First-principles data

Task: estimate the AM05 result for the FeB-type zirconium monogermanide (010) surface (7.9-Å-thick slab).
Answer: work function 3.48 eV

Q: What does PBE0 give for GaAl₂B₅N₈ (#6)?
A: The calculated VBM–CBM gap is 6.13 eV.

Q: What does PBEsol give for LiAg₃ (#139)?
A: The near-Fermi-level density of states (DOS, window half-width ≈ 0.4 eV) is 0.279 states/eV per atom.

Q: What does r2SCAN+D3(BJ) give for a two-dimensional structure of ScTaS₆ (#6) (1L)?
A: The cleavage energy is 0.50 J/m².

As measured, CuTe (Pmmn) has a volume of 22.45 Å³/atom (diffraction).
Task: estimate the PBE+D3(BJ) result for copper monotelluride (CuTe) (#225).
Answer: cell volume per atom 20.3 Å3/atom

Q: What does PET-OMAD-S (machine-learned potential) give for a neutral Ir vacancy in IrSn (#164) (supercell size: 36 atoms, chemical potential limit: Ir-rich)?
A: The formation energy is 0.54 eV.

Q: What does WC give for rock-salt mercury sulfide (remark: doubtful)?
A: The near-Fermi-level density of states (DOS, window half-width ≈ 0.4 eV) is 0.354 states/eV per atom.

When CuInTe2 (I-42d) is measured, the volume is 29.33 Å³/atom (diffraction).
Task: estimate the PBEsol result for chalcopyrite copper indium telluride.
Answer: cell volume per atom 29.4 Å3/atom

Task: estimate the PBE result for a neutral Zn vacancy in BaZnAsF (#129) (32-atom simulation cell) (remark: doubtful: the moment doesn't fit the electron count, so bands are partly filled on this k-mesh).
Answer: total spin magnetic moment of the cell 0.662 μ_B and largest local spin magnetic moment μ_spin 0.061 μ_B

Task: estimate the PET-OMat-S (machine-learned potential) result for the RuIr₅ (010) surface (#12) (4.0-Å-thick slab).
Answer: surface energy 2.84 J/m²

Task: estimate the PBE result for the CuTiSn (101̄0) surface (#186) (7.7-Å-thick slab).
Answer: average nearest-neighbor distance 2.681 Å, distance between the top and bottom atomic planes of the slab 6.564 Å and shortest interatomic contact 2.561 Å

Q: What does PBEsol give for the SiSn (0001) surface (#187) (hydrogen-terminated film, 14.1 Å thick) (remark: doubtful: it includes the strain energy of another functional's geometry)?
A: The surface energy referenced to the bulk and molecular H₂ is 0.407 J/m².